| crystal | space group | system | method | volume per atom [A^3/atom] | experiment |
|---|---|---|---|---|---|
| tetragonal Ba₁₁Sr₄YO₁₆ | No. 139 | - | r²SCAN0 | 19.4 | - |
| tetragonal GdAlSi | No. 109 | - | DFT-r2SCAN | 20.6 | - |
| monoclinic HeTi₄Ni₆Si₂ | No. 8 | ISPIN = 1 | DFT-r2SCAN | 11.9 | - |
| BaLaGaO4 | P212121 | - | DFT-HSE06 | 15.3 | volume = 15.42 Å³/atom (diffraction) |